DFT results

According to PET-OMat-S (machine-learned potential), Ge (space group P63/mmc) has a volume of 19 Å3/atom. As measured, Ge (Fd-3m) has a volume of 22.64 Å³/atom (298 K, diffraction).

According to GGA-PBEsol, a sheet of TiSSe (+1.5% uniaxial strain in its plane, at right angles to a shortest lattice vector) has a work function φ of 5.5 eV.

At the LDA level, InAlSb2 (space group P-4m2) (-2.25% biaxial strain in the (001) plane, other dimensions held) shows an energy relative to the unstrained structure of 12.02 meV atom⁻¹ and a mean in-plane normal stress in the tension-positive convention of -2.877 GPa.

According to SevenNet-l3i5 (machine-learned potential), Pd (space group Fm-3m, cubic) (under 5 GPa pressure) has a volume of 15 Å3/atom. In the lab, Pd (Fm-3m) at ambient pressure shows a volume of 14.75 Å³/atom (diffraction).

At the Tersoff (force field) level, ordered Ge0.125Si0.875 (space group P-43m, cubic) (-2.4% (001) biaxial strain) shows an energy relative to the unstrained structure of 10.69 meV atom⁻¹ and a mean in-plane normal stress in the tension-positive convention of -3.554 GPa.

According to r2SCAN+D3(BJ), ZnSn2CuO4 (space group P4mm, tetragonal) (under 1.5 GPa pressure) has an electronic density of states near the Fermi level (within about 0.2 eV) of 0.202 states/eV per atom.

According to GGA-PBEsol, ordered Hf0.5Ti0.5S2 (space group I4_1/amd, tetragonal) has a volume of 22 Å3/atom.

According to GGA-PBE, SnTiPb2O6 (space group Amm2, orthorhombic) (shear strain of +4.5% between the [001] and [010] directions) has a calculated minimum direct energy gap of 2.068 eV.

At the GGA-PBEsol level, ZnMnCdS3 (space group Imm2, orthorhombic) (-0.75% (001) biaxial strain) shows a d_max from Zn to its first coordination shell of 2.334 angstrom and a (001) out-of-plane strain of 0.991 %.

At the PBE+U level, EuCoGe2 (space group Immm) shows a volume of 19 Å3/atom.

According to PBE+D3(BJ), SbB7N8 (space group Cm, monoclinic) (in the AlB7N8 lattice) has an electronic density of states near the Fermi level (within about 0.4 eV) of 0.058 states/eV per atom.

At the PET-OMat-S (machine-learned potential) level, AgSnCu2 (space group P-6m2, hexagonal) shows an enthalpy of formation of 0.2 eV/atom.